CdZn5S4Se2 [P3m1] by MACE-MPA-0+D3(BJ) (machine-learned potential) (remark: without LO-TO splitting) → highest Γ-point phonon frequency 327 1/cm
beta-GaSe [P63/mmc], -1% biaxial strain in the (10-10) plane by PET-OMat-S+D3(BJ) (machine-learned potential) (remark: without LO-TO splitting) → highest Γ-point phonon frequency 302 1/cm [experimental value: unstrained GaSe (hexagonal layered (beta), P63/mmc): highest zone-centre phonon 306.4 cm⁻¹ (single crystal, Raman scattering)]
2H-VS2 by BEEF-vdW (remark: without LO-TO splitting) → highest Γ-point phonon frequency 422 1/cm [experimental value: VS2 (P-3m1): highest zone-centre phonon 390 cm⁻¹ (powder, 5 K, far-infrared absorption in a CsI pellet)]
VWAuPt [Pmmm], on the lattice of VWRhPt by HSE (remark: without LO-TO splitting) → highest Γ-point phonon frequency 263 1/cm
ordered Rb0.5K2.5P [P3m1, No. 156], -0.75% (0001) biaxial strain by GGA-PBEsol (remark: without LO-TO splitting) → highest Γ-point phonon frequency 167 1/cm
Al2Co3W [P4/mmm, No. 123], +1.5% biaxial strain in (001), no Poisson relaxation by GGA-PBEsol (remark: without LO-TO splitting) → highest Γ-point phonon frequency 375 1/cm
EuAs2O4I [P4/mmm] by GGA-PBEsol (remark: without LO-TO splitting) → highest Γ-point phonon frequency 470 1/cm
RhZrTi2 [P4/mmm, No. 123] by HSE (remark: without LO-TO splitting) → highest Γ-point phonon frequency 274 1/cm